Simulation summary

crystal; space group; case; method; volume [Å³ per atom]; experiment
Tl2CdSnTe4; I-42m, no. 121; uniaxially strained by -1.5% along [110]; GGA-PBE; 34.2; unstrained Tl2CdSnTe4 (I-42m): volume 32.02 Å³/atom (175 K, diffraction)
cubic Cu2Te; -; -; PET-OMAD-S (machine-learned potential); 18.7; -
ordered Mg0.25Zn0.75O; Amm2, no. 38; under biaxial strain of -1.2% in the (010) plane; PBE+D3(BJ); 12.5; -
Ca2BiTaO6; I4/m, no. 87; -; LDA; 13.6; -
B1 BaS; -; -; rSCAN; 33.3; volume 32.58 Å³/atom (diffraction)
Sr2AgInO4; P4/mmm; -; MACE-MPA-0 (machine-learned potential); 18.5; -
ordered Sn0.2Si0.3Ge0.5; Imm2, no. 44; under biaxial strain of +2% in the (001) plane; GFN1-xTB (tight binding); 25.3; -
ordered W0.5Mo0.5Si2; P4/mmm, no. 123; uniaxially strained by +1% along [110]; PET-OMat-S (machine-learned potential); 13.7; -
Ca3CdO4; Cmmm, no. 65; -; r²SCAN; 13.7; -
Hf2SnO6; C2; -; GGA-PBEsol; 23.1; -
CdMn2Te3; P3m1, no. 156; uniaxially strained by +1% along [0001]; MACE-MPA-0 (machine-learned potential); 26.2; -
TiSSe; P3m1, no. 156; -; PBE+D3(BJ); 19.3; -